Calculated properties

Crystal & Symmetry & Case & Method & Volume per atom [Å³ per atom] & observed \\
\hline
BiRa₄P₃H₄ & R3m & - & PET-MAD-S 1.6 (machine-learned potential) & 28 & - \\
ordered ZnGePSb₀.₅As₀.₅ & P1 & - & r2SCAN & 22 & - \\
rutile germanium oxide & P4₂/mnm & [001] axis strained uniaxially by -1% & r2SCAN & 9 & unstrained GeO2 (P42/mnm): volume = 9.20 Å³/atom (diffraction) \\
Rh₅WMo₂ & Amm2 & - & r²SCAN-L & 15 & - \\
Ga₂In₅Sb₃As₄ & R3m & [0001] axis strained uniaxially by -3.6% & CHGNet 0.3.0 (machine-learned potential) & 30 & - \\
ordered Zr₀.₅Ti₀.₅S₂ & P3̄m1 & (0001)-plane biaxial strain: -2.25% & r²SCAN+D3(BJ) & 20 & - \\
Li2BaHfO4 & I-42m & - & PBEsol & 14 & - \\
SnPd₆Nb & P4/mmm & - & PBEsol & 15 & - \\
MnCaTe₂O₈ & C2/m & - & SCAN+rVV10 & 14 & - \\
Ba3CaTe4 & P4/mmm & - & LDA & 38 & - \\
AlOsMn & P4/nmm & - & HSE06 & 12 & - \\
Rb3TeO3F3 & R3 & - & r2SCAN & 19 & - \\